Simulation summary

* HfZr2N4 (R-3m): r2SCAN cell volume per atom 12.2 A^3/atom
* Al2GeO5 (Pnma): r2SCAN cell volume per atom 11.0 A^3/atom
* InAl3Sb4 (P3m1): r2SCAN+rVV10 cell volume per atom 30.5 A^3/atom
* Hf3RhO (Cmcm): PBEsol cell volume per atom 15.9 A^3/atom
* titanium orthosilicate (TiSiO4) (I4_1/a): r2SCAN+U cell volume per atom 8.9 A^3/atom
* KYF4 (P4/mmm): r2SCAN cell volume per atom 15.2 A^3/atom [experiment: KYF4 (P32): volume = 16.39 Å³/atom (293 K, diffraction)]
* Ca2CuOsO6 (P-1): r2SCAN+U cell volume per atom 11.6 A^3/atom
* IrGe (Pnma): r2SCAN cell volume per atom 15.6 A^3/atom [experiment: volume = 15.37 Å³/atom (diffraction)]
* Na4Au2O (I4/mmm): r2SCAN cell volume per atom 17.3 A^3/atom
* indium(II) telluride (InTe) (P6_3/mmc): HSE06+D3 cell volume per atom 33.9 A^3/atom [experiment: InTe (Fm-3m): volume = 29.22 Å³/atom (diffraction)]
* Y5Os2Si (I4/mcm): r2SCAN cell volume per atom 24.7 A^3/atom
* CaSnGe2Se4 (P-4m2): r2SCAN+rVV10 cell volume per atom 24.8 A^3/atom
* NaAu3Hf2O6 (C2/m): r2SCAN cell volume per atom 14.6 A^3/atom
* HgTiO3 (R3c): r2SCAN+rVV10 cell volume per atom 11.4 A^3/atom
* GaSCl (Pbca): HSE06 cell volume per atom 28.5 A^3/atom
* chromium orthoniobate (CrNbO4) (P2/c): r2SCAN+U cell volume per atom 10.7 A^3/atom